Simulation summary

Calculations on InZnCa in C2/m with LDA yield an average DOS within approximately ±0.2 eV of the Fermi level of 0.392 states/eV per atom.
With PBEsol, we obtain for ZnCd$_3$Se$_2$Te$_2$ in R3m a K$_0$ of 49 GPa.
With DD-r2SCANH, we obtain for ordered Zr$_{0.75}$Ti$_{0.25}$O$_2$ in P-43m ((001)-plane biaxial strain: -1.2%) a calculated smallest direct gap of 5.613 eV.
Calculations on PbVO2H in P4/mmm with SevenNet-l3i5 (machine-learned potential) (remark: doubtful: it relaxed to a cell whose proportions differ from the given one's by over 8%) yield a maximum phonon frequency at Γ (simulation cell) of 892.5 cm⁻¹.
Experimentally, C18H10Cl2N2O4 (P21/c) at ambient pressure has a volume of 10.73 Å³/atom (305 K, diffraction). With r2SCAN+D3(BJ), we obtain for C$_{18}$H$_{10}$Cl$_2$N$_2$O$_4$ in P2$_1$/c (P = 4.5 GPa) a cell volume per atom of 8.6 Å^3/atom.
Calculations on Ca2MgGeN in P4/mmm with PBEsol yield a K$_0$ of 66 GPa.
Calculations on SrBa$_2$Sb$_2$ in P-3m1 with PET-OMat-S (machine-learned potential) yield an elastic tensor component C$_{44}$ of 14.88 GPa, a polycrystalline Poisson's ratio ν (Hill average) of 0.322, a longitudinal acoustic velocity (polycrystalline average) of 2.923 km s⁻¹, a transverse elastic wave velocity in the polycrystal of 1.499 km s⁻¹ and a Debye temperature from elastic constants of 141.9 K.
With LDA, we obtain for GaCuPtSc in F-43m an enthalpy of formation of -0.73 eV/atom.
Calculations on Cd$_5$FeY in P4/mmm ((110)-plane biaxial strain: +0.8%) with HSE12 (remark: not the ground state) yield a calculated energy band gap of 0.00 eV.
Calculations on Sn2SSe3 in C2/m (C2/m order with 39% unlike pairs) with r2SCAN+D3(BJ) yield an enthalpy of formation of -0.36 eV/atom.
Calculations on Li$_2$Au$_2$La in I4/mmm ((001)-plane biaxial strain: -1.6%) with r2SCAN yield an out-of-plane strain normal to (001) of 1.697 %.
With LAK, we obtain for L12 AlPt$_3$ ((110)-plane biaxial strain: -0.8%) a cell volume per atom of 15.0 Å^3/atom.
Calculations on NiCuRb$_2$Cl$_6$ in P-3m1 with mBEEF yield a net magnetization of 0.30 Bohr magnetons per atom.
In experiments on unstrained PtMn3 (Pm-3m), the ordered moment is 3 μB (for Mn, 77 K, neutron powder diffraction). Calculations on PtMn$_3$ in P-4m2 ((100)-plane biaxial strain: +1.5%) with PBEsol+SOC yield an average DOS within approximately ±0.4 eV of the Fermi level of 1.062 states/eV per atom, a maximum local spin moment of 2.739 Bohr magnetons and a largest single-atom μ$_{orb}$ (magnitude) of 0.045 Bohr magnetons.
Calculations on MnMoBr$_5$ in C2/c with vdW-DF-C09 (remark: doubtful) yield a directionally averaged hole effective mass (harmonic mean) of 1.934 mₑ.
With r2SCAN, we obtain for FeRuSrO$_6$ in P-31c a cell volume per atom of 13.1 Å^3/atom.